YSH [No. 194], (11-20) biaxial strain, ε∥ = +2%, ε⊥ = 0 by HSE06 (remark: without LO-TO splitting) -> highest Γ-point phonon frequency 1185 cm-1
Ti2SSe3 [No. 164] by r2SCAN+rVV10 (remark: without LO-TO splitting) -> highest Γ-point phonon frequency 362 cm-1
SrCaSi [No. 216] by PET-OMat-S (machine-learned potential) (remark: without LO-TO splitting) -> highest Γ-point phonon frequency 196 cm-1
TlNbOBr4 [No. 5], shear strain of +1.8% between the [010] and [100] directions by r2SCAN+rVV10 (remark: without LO-TO splitting) -> highest Γ-point phonon frequency 695 cm-1
Na2CaSiSe4 [I-42m] by MACE-MPA-0 (machine-learned potential) (remark: without LO-TO splitting) -> highest Γ-point phonon frequency 380 cm-1
Cu2HgSnS2Te2 [Fmm2] by PET-MAD-S 1.6 (machine-learned potential) (remark: without LO-TO splitting) -> highest Γ-point phonon frequency 282 cm-1
CaMg2Sb2 [No. 164], under 2 GPa by PET-OMAD-S (machine-learned potential) (remark: without LO-TO splitting) -> highest Γ-point phonon frequency 253 cm-1
Y6InSnC2 [No. 225], in the unit cell of Y6SnGeC2 by r²SCAN (remark: without LO-TO splitting) -> highest Γ-point phonon frequency 509 cm-1
MnGa [No. 198], under 15 GPa by MACE-MPA-0 (machine-learned potential) (remark: without LO-TO splitting) -> highest Γ-point phonon frequency 291 cm-1
BaSr2CaTe4 [No. 10], biaxial ε∥ = +0.5%, (100) plane by GGA-PBEsol (remark: without LO-TO splitting) -> highest Γ-point phonon frequency 166 cm-1
AcInSe2 [No. 11] by MACE-MPA-0+D3(BJ) (machine-learned potential) (remark: without LO-TO splitting) -> highest Γ-point phonon frequency 161 cm-1
Ti5S2Se6Te2 [No. 156] by rVV10 (remark: without LO-TO splitting) -> highest Γ-point phonon frequency 339 cm-1
NaScCdCl6 [P3] by GGA-PBEsol (remark: without LO-TO splitting) -> highest Γ-point phonon frequency 293 cm-1
HfZr4S3Se7 [No. 156] by r2SCAN+D3(BJ) (remark: without LO-TO splitting) -> highest Γ-point phonon frequency 324 cm-1
ε-bismuth oxide [No. 56], biaxial ε∥ = -1.5%, (100) plane by r²SCAN (remark: without LO-TO splitting) -> highest Γ-point phonon frequency 615 cm-1
BaSrF2Br2 [P4mm] by GGA-PBEsol (remark: without LO-TO splitting) -> highest Γ-point phonon frequency 274 cm-1
RbLiCl2 [No. 129] by r²SCAN (remark: without LO-TO splitting) -> highest Γ-point phonon frequency 398 cm-1
Rb2LiSb [No. 216] by HSE06 (remark: without LO-TO splitting) -> highest Γ-point phonon frequency 170 cm-1
Ba3Au2Zn2As4 [No. 164], +3% [1-100] uniaxial strain by r²SCAN (remark: without LO-TO splitting) -> highest Γ-point phonon frequency 204 cm-1
PbSnTeSe [P21/m] by PET-OMat-S (machine-learned potential) (remark: without LO-TO splitting) -> highest Γ-point phonon frequency 119 cm-1
3R-indium monoselenide by rev-vdW-DF2 (remark: without LO-TO splitting) -> highest Γ-point phonon frequency 217 cm-1 [experiment: highest zone-centre phonon = 225 cm⁻¹ (γ (3R), single crystal, A1 nonpolar mode, Raman scattering)]
Cd4HgS4Te [I-4m2] by Stillinger-Weber (force field) (remark: without LO-TO splitting) -> highest Γ-point phonon frequency 371 cm-1
SnPbS2 [Pm] by rVV10 (remark: doubtful: the cells may differ in a second way, such as a distortion that only some of them made, so their differences needn't come from the stated change; without LO-TO splitting) -> highest Γ-point phonon frequency 213 cm-1
ZrTi3Si4 [No. 8], -1% [100] uniaxial strain by GGA-PBEsol (remark: without LO-TO splitting) -> highest Γ-point phonon frequency 470 cm-1
YGe2NbO8 [No. 82] by r²SCAN (remark: without LO-TO splitting) -> highest Γ-point phonon frequency 791 cm-1
N [P63/mmc], at 1 GPa by MACE-MPA-0+D3(BJ) (machine-learned potential) (remark: without LO-TO splitting) -> highest Γ-point phonon frequency 2433 cm-1 [experiment: N2 (Pa-3) at ambient pressure: highest zone-centre phonon = 2328 cm⁻¹ (Raman)]
MoRuHg [No. 107] by r²SCAN (remark: without LO-TO splitting) -> highest Γ-point phonon frequency 248 cm-1
InSnSb [P3m1], +1.5% uniaxial strain along [0001] by SevenNet-0 (machine-learned potential) (remark: without LO-TO splitting) -> highest Γ-point phonon frequency 103 cm-1
CuBC4N4 [P-43m], +2.4% biaxial strain in the (111) plane by N12 (remark: without LO-TO splitting) -> highest Γ-point phonon frequency 2357 cm-1
B2 TiRu [No. 221] by r²SCAN (remark: without LO-TO splitting) -> highest Γ-point phonon frequency 228 cm-1
Ag2CdZrO4 [No. 82] by MACE-MPA-0 (machine-learned potential) (remark: without LO-TO splitting) -> highest Γ-point phonon frequency 655 cm-1
SrRu2O6 [P-31m] by optB88-vdW (remark: doubtful: the differences between the cells may be largely numerical noise or rounding; without LO-TO splitting) -> highest Γ-point phonon frequency 639 cm-1 [experiment: highest zone-centre phonon = 632.5 cm⁻¹ (layered hexagonal, Ru honeycomb, powder, 300 K, polarized Raman)]